Task: estimate the PBE+D3 result for trigonal STGS (Sr₃Ga₃TaSi₂O₁₄) [P321, #150].
Answer: theoretical direct band gap 4.05 eV

Task: estimate the LAK result for monoclinic zinc diarsenide.
Answer: theoretical direct band gap 0.67 eV
As measured, it has a band gap of 1.05 eV (monoclinic, exciton optical spectroscopy).

Q: What does PBE0 give for corundum-type Mg₄Ta₂O₉?
A: The theoretical direct band gap is 6.79 eV.

Task: estimate the RPBE result for orthorhombic dicalcium germanide.
Answer: theoretical direct band gap 0.39 eV

Q: What does HSEsol give for tetragonal zinc dibromide (ZnBr₂) [I4₁/acd, #142]?
A: The theoretical direct band gap is 4.72 eV.

Task: estimate the r2SCAN+D3 result for CsSbSe2 [P21/c].
Answer: theoretical direct band gap 1.81 eV

Task: estimate the PBE result for K3SmGa3B12S12I [P6322] (remark: 4f levels left out).
Answer: theoretical direct band gap 2.48 eV
Measurements on it find an optical gap of 2.35 eV (diffuse reflectance).

Q: What does evGW0 give for monoclinic strontium aluminate (SrAl₂O₄) [P2₁, #4] (at the r2SCAN geometry)?
A: The theoretical direct band gap is 7.76 eV.
Experimentally, it has a band gap of 6.5 eV.

Q: What does PBE give for tetragonal bismuth oxyselenide (Bi₂O₂Se) [I4/mmm, #139]?
A: The theoretical direct band gap is 1.31 eV.

Task: estimate the QSGW result for monoclinic cadmium tetraphosphide (CdP₄) [P2₁/c, #14] (at the r2SCAN geometry).
Answer: theoretical direct band gap 1.39 eV
In experiments on it, the band gap is 1.15 eV (monoclinic, polycrystal, thermal gap from electrical measurements, resistivity and Hall constant).

Task: estimate the vdW-DF2 result for lanthanum zirconate pyrochlore.
Answer: theoretical direct band gap 4.00 eV

Q: What does DD-RSH-CAM give for rhombohedral thallium bismuth telluride (TlBiTe₂) [R3̄m, #166] (lattice parameters and atomic positions from r2SCAN+rVV10)?
A: The theoretical direct band gap is 0.49 eV.

Q: What does HSE06 give for BiTeCl [P63mc]?
A: The theoretical direct band gap is 2.17 eV.
In the lab, BiTeCl (P63mc) shows a band gap of 0.77 eV (an absorption edge that doping may raise slightly, at 5 K, by infrared transmission, on thin flakes).

Q: What does LAK give for spinel cadmium ferrite [Fd3̄m, #227]?
A: The theoretical direct band gap is 1.93 eV.
In experiments on CdFe2O4 (alloy, Fd-3m), the smallest direct gap is 2.1 eV (film, 130 nm, optical absorption).

Task: estimate the r2SCAN0 result for CaZn2N2 [P-3m1].
Answer: theoretical direct band gap 2.89 eV
In experiments on it, the band gap is 1.8 eV (trigonal P-3m1, powder, 300 K, diffuse reflectance).

Q: What does HISS give for chalcopyrite lithium indium telluride (lattice parameters and atomic positions from r2SCAN+rVV10)?
A: The theoretical direct band gap is 2.62 eV.
In experiments on LiInTe2 (I-42d), the band gap is 1.5 eV (tetragonal, direct).